Q: What does r2SCAN give for H6VO3F3 (space group R3m, rhombohedral)?
A: The onset of the high-absorption region (α ≥ 10/μm) is 5.629 eV, the optical reflectivity at a wavelength of 589 nm is 4.253 %, the index of refraction n for 589 nm light is 1.520, the optical extinction coefficient at a wavelength of 589 nm is 0.000, the index of refraction n for 193 nm light is 1.561 and the optical extinction coefficient at a wavelength of 193 nm is 0.128.

Q: What does r2SCAN give for Zr3CoBi (space group P21/m)?
A: The ΔHf is -0.4 eV atom⁻¹.

Q: What does PET-OMat-S (machine-learned potential) give for ordered TiIn0.8Ga0.2 (space group P4/mmm, tetragonal) (uniaxial [110] strain of -3%)?
A: The mean atomic volume is 18 Å3/atom.

Task: estimate the HSE06 result for Nb4CrMoB4 (space group P4/m, tetragonal) (using the Nb4CrCuB4 cell parameters).
Answer: computed band-gap energy 0.0 eV

Measurements on unstrained UNi5 (face-centered cubic, F-43m) find a density of 11.31 g/cm³.
Q: What does r2SCAN give for AuBe5-type UNi5 (+2% (001) biaxial strain)?
A: The mass per unit volume is 11.55 g/cm3, the average nearest-neighbor distance is 2.477 Å, the shortest U–neighbor distance in the first coordination shell is 2.744 Å, the longest U bond length in the first coordination shell is 2.918 Å and the perpendicular strain ε⊥ along the (001) normal is -2.166 %.

Q: What does PBEsol give for BaRhWO6 (space group P312)?
A: The mean atomic volume is 15 Å3/atom.

Q: What does PBEsol give for Hf2Cr (space group C2/m) (remark: without LO-TO splitting)?
A: The highest Γ-point phonon frequency is 256 cm⁻¹.

Task: estimate the PBEsol result for dicalcium stannide (Ca2Sn) (space group Pnma, orthorhombic) (remark: doubtful: it relaxed to a cell whose proportions differ from the given one's by over 8%).
Answer: ΔHf -0.7 eV atom⁻¹

Q: What does PBEsol+DMFT give for CaCdCu4O6 (space group Pmm2, orthorhombic)?
A: The highest long-lived on-site d-electron moment in the paramagnetic (PM) phase is 0.835 μB and the maximum instantaneous local moment of a d shell is 0.936 μB.

Task: estimate the HSEsol+SOC result for CaPt2As (space group I-42d, tetragonal).
Answer: DOS near EF (about ±0.2 eV) 0.241 states/eV per atom

When unstrained BaNb2O6 (C2221) is measured, the band gap is 3.84 eV (powder, diffuse reflectance).
Task: estimate the HSE06 result for barium metaniobate (BaNb2O6) (space group Pmma, orthorhombic) (+1.2% (001) biaxial strain).
Answer: computed band-gap energy 3.2 eV

Q: What does MS0 give for Mg3SSe2 (space group Immm, orthorhombic)?
A: The ΔHf is -1.4 eV atom⁻¹.

Task: estimate the HSE06 result for Zr3O (space group R-3c, rhombohedral).
Answer: computed band-gap energy 0.0 eV

Experimentally, HgTe (F-43m) has a Poisson's ratio of 0.35 (290 K, Hill average from single-crystal stiffnesses) and a longitudinal speed of sound of 2.76 km/s (298 K). Experimentally, HgTe (zinc blende, F-43m) has a Debye temperature of 142 K (from elastic constants).
Task: estimate the PET-MAD-S 1.6 (machine-learned potential) result for wurtzite mercuric telluride.
Answer: C44 11.24 GPa, Poisson's ratio (Voigt–Reuss–Hill average) 0.342, vL (polycrystal) 2.749 km s⁻¹, transverse wave speed cT in a polycrystalline solid 1.348 km s⁻¹ and θD from the mean sound velocity 137.1 K

Task: estimate the HSE06 result for TaZnAl2 (space group P4/mmm, tetragonal).
Answer: DOS near EF (about ±0.2 eV) 0.361 states/eV per atom, mean carrier speed at the Fermi energy 7.103 10⁵ m/s, GH 84.34 GPa, polycrystalline Young's modulus (Hill) 209.7 GPa, ΔE (vs. I4/mmm phase) 31.02 meV/atom and Poisson's ratio (Voigt–Reuss–Hill average) 0.243

Q: What does r2SCAN give for lithium tetraselenophosphate (Li3PSe4) (space group Pmn21, orthorhombic) (-0.8% (010) biaxial strain)?
A: The mean atomic volume is 23 Å3/atom.

Q: What does PBEsol+D3 give for CsNa2As (space group Fm-3m, cubic)?
A: The harmonic mean of the directional hole effective masses is 0.202 m_e, the GH is 4.16 GPa, the polycrystalline Young's modulus (Hill) is 11.67 GPa, the C11 is 41.81 GPa and the C12 is 9.43 GPa.

In experiments on C4H6O2S2 (P-1), a = 5.291, b = 5.784, c = 10.625 Å (single crystal, 153 K, single-crystal X-ray diffraction, on the paper's own axes).
Q: What does r²SCAN+D3(BJ) give for C4H6O2S2 (space group P-1, triclinic)?
A: The unit cell dimension b is 5.670 Å, the cell length c is 10.52 Å, the mass per unit volume is 1.704 g/cm3 and the average nearest-neighbor distance is 1.204 Å.

Task: estimate the r2SCAN result for Ca3ZnO (space group Pm-3m, cubic) (remark: doubtful).
Answer: GH 35.01 GPa, polycrystalline Young's modulus (Hill) 85.62 GPa, C11 84.58 GPa, C12 34.91 GPa, Poisson's ratio (Voigt–Reuss–Hill average) 0.223 and vL (polycrystal) 5.700 km s⁻¹

Q: What does r²SCAN+rVV10 give for CoNiCl6 (space group P-31m, trigonal) (uniaxial [0001] strain of +1%)?
A: The spin polarisation near the Fermi level is 99.12 % and the largest local magnetic moment (spin contribution) is 1.025 μB.

Q: What does AM05 give for Al7P2As3Sb2 (space group R3m, rhombohedral)?
A: The computed band-gap energy is 0.3 eV.

Q: What does LC-ωPBE give for Cd6TiO8 (space group Fm-3m, cubic) (4 GPa)?
A: The computed smallest valence-to-conduction band gap at the same k-point is 6.992 eV.

Q: What does r2SCAN give for ScFeO3 (space group R-3c, rhombohedral)?
A: The ΔHf is -2.6 eV atom⁻¹.

Task: estimate the PBEsol result for Ti5FeSn2O (space group Cm, monoclinic).
Answer: DOS near EF (about ±0.2 eV) 0.904 states/eV per atom, spin polarisation near the Fermi level -4.52 % and largest local magnetic moment (spin contribution) 2.191 μB

Task: estimate the SCAN result for ZnBe2S3 (space group Cc).
Answer: onset of the high-absorption region (α ≥ 10/μm) 4.980 eV, optical reflectivity at a wavelength of 589 nm 17.06 %, index of refraction n for 589 nm light 2.407, optical extinction coefficient at a wavelength of 589 nm 0.000, index of refraction n for 193 nm light 3.749 and optical extinction coefficient at a wavelength of 193 nm 1.446

Q: What does rSCAN give for Cu2InAlS2Se2 (space group P1) (at 4.5 GPa)?
A: The computed smallest valence-to-conduction band gap at the same k-point is 1.160 eV.

Q: What does PBEsol give for ordered Sc0.75Al0.25N (space group P2/m, monoclinic)?
A: The mean atomic volume is 11 Å3/atom.

Q: What does SevenNet-0 (machine-learned potential) give for ordered CrGe2Se0.5Te2.5 (space group C2/m, monoclinic)?
A: The ΔHf is -0.1 eV atom⁻¹.

Experimentally, Bi2S3 (Pnma) has a volume of 24.91 Å³/atom (diffraction).
Q: What does r²SCAN+D3(BJ) give for bismuthinite (bismuth trisulfide)?
A: The mean atomic volume is 25 Å3/atom.

Task: estimate the r2SCAN result for CmO2 (space group Fm-3m, cubic) (-1% (111) biaxial strain).
Answer: magnetic moment per atom 2.0 μB per atom

Q: What does PBEsol give for Ir3RuSe8 (space group R-3, rhombohedral)?
A: The DOS near EF (about ±0.4 eV) is 0.636 states/eV per atom.

Task: estimate the BLYP result for VRu3 (space group P63/mmc, hexagonal) (remark: doubtful: it includes the strain energy of another functional's geometry).
Answer: ΔHf -0.1 eV atom⁻¹